Within GGA-PBEsol, CuIn3 [I4/mmm, tetragonal] is found to have a formation energy of 0.16 eV/atom.
Within rev-vdW-DF2, W3Mo [P2/m] (-1.6% biaxial strain in the (100) plane) is found to have a density of states within about 0.2 eV of the Fermi level of 0.495 states/eV per atom and a mean Fermi velocity of 7.460 10⁵ m/s.
chalcopyrite lithium gallium ditelluride was studied in r²SCAN, where its electron effective mass equals 0.50 m_e.
gallium orthoniobate (GaNbO4) [I-4m2, tetragonal] was studied in MACE-MPA-0 (machine-learned potential), where its volume equals 12.7 Å³/atom. Measurements on GaNbO4 (C2) find a volume of 12.59 Å³/atom (diffraction).
cubic perovskite yttrium monoaluminate [Pm-3m, cubic] was studied in GGA-PBEsol, where its volume equals 10.0 Å³/atom. In experiments on YAlO3 (P63/mmc), the volume is 12.34 Å³/atom (diffraction).
Within GGA-PBEsol, PrBi2O4Br [P4/mmm, tetragonal] is found to have a formation energy of -2.00 eV/atom.
titanium monosilicide (TiSi) [Cmmm, orthorhombic] was studied in GGA-PBE, where its volume equals 14.7 Å³/atom.
Cu3Ni [I4/mmm, tetragonal] (+2% axial strain in the [100] direction) was studied in PET-MAD-S 1.6 (machine-learned potential), where its volume equals 11.2 Å³/atom.
HfSnGe2O8 [I-4m2] was studied in MACE-MPA-0 (machine-learned potential), where its lowest optical phonon at the zone centre (negative if imaginary) equals 107.9 cm⁻¹.
Within PBE+D3(BJ), HfSeTe [P2/m] (+2.4% uniaxial strain along [100]) (remark: without LO-TO splitting) is found to have a highest zone-center phonon of 204 cm-1.
Within DFT-LDA, KLaRu2O6 [P4/mmm, tetragonal] (remark: doubtful: it includes the strain energy of another functional's geometry) is found to have a formation energy of -2.10 eV/atom.
NaMnAs [P4/nmm, tetragonal] ((110)-plane biaxial strain: +2.4%) was studied in GGA-PBE, where its largest spin moment on one atom equals 3.340 μB. Experiment gives unstrained NaMnAs (PbFCl type, P4/nmm) an ordered moment of 4.01 μB (for Mn, extrapolated to 0 K).
delafossite CuInO2 [R-3m] was studied in GGA-PBEsol, where its electron effective mass equals 0.49 m_e.
Within SCAN, Ga2AlN3 [Cm, monoclinic] is found to have a calculated smallest direct gap of 2.752 eV. Experimentally, Ga2AlN3 (alloy, P63mc) has a band gap of 4.09 eV (film, photoluminescence peak).
WReO6 [P4/mmm, tetragonal] (+2% axial strain in the [001] direction) was studied in GGA-PBEsol, where its mean transverse strain equals -0.137 %.
PtNiGeSi [Pmn21, orthorhombic] (-3% axial strain in the [010] direction) was studied in GGA-PBEsol, where its density of states within about 0.2 eV of the Fermi level equals 0.301 states/eV per atom, its energy relative to the unstrained cell equals 4.961 meV/atom and its uniaxial stress, positive in tension equals -4.082 GPa.
Within SevenNet-l3i5 (machine-learned potential), Li2TaNbSe6 [P4/m, tetragonal] is found to have a formation energy of -0.66 eV/atom.
FeNi [Pm-3m, cubic] was studied in vdW-DF-cx, where its density of states within about 0.2 eV of the Fermi level equals 1.607 states/eV per atom, its mean Fermi velocity equals 2.615 10⁵ m/s, its spin polarisation near the Fermi level equals -79.12 % and its largest spin moment on one atom equals 2.789 μB. Experiment gives FeNi (alloy, Fm-3m) an ordered moment of 2.6 μB (for Fe, neutron diffuse scattering).
Within GGA-PBEsol, Mg2CdZn2O5 [R3m, rhombohedral] is found to have a calculated smallest direct gap of 0.810 eV.
Mn2Co2N [Cmmm, orthorhombic] was studied in GGA-PBE, where its magnetic moment equals 1.41 μB/atom.
Within r²SCAN, Sc5In2N7 [R-3m, rhombohedral] ((0001) plane strained biaxially by +2.25%, remaining dimensions unchanged) is found to have a hole mass (harmonic mean over directions) of 0.604 m_e.
Within MACE-MPA-0 (machine-learned potential), SnZn4O5 [R3m, rhombohedral] is found to have an elastic constant C11 of 128.1 GPa, an elastic constant C12 of 108.8 GPa, an elastic constant C13 of 56.61 GPa, an elastic constant C33 of 180.3 GPa and an elastic constant C44 of -38.80 GPa.
2H-WSSe [P63mc, hexagonal] ((0001)-plane biaxial strain: -2%) was studied in GFN1-xTB (tight binding), where its electron effective mass equals 0.51 m_e.
Within GGA-PBEsol, ScCd2InO5 [P63/mmc, hexagonal] is found to have a volume of 14.3 Å³/atom.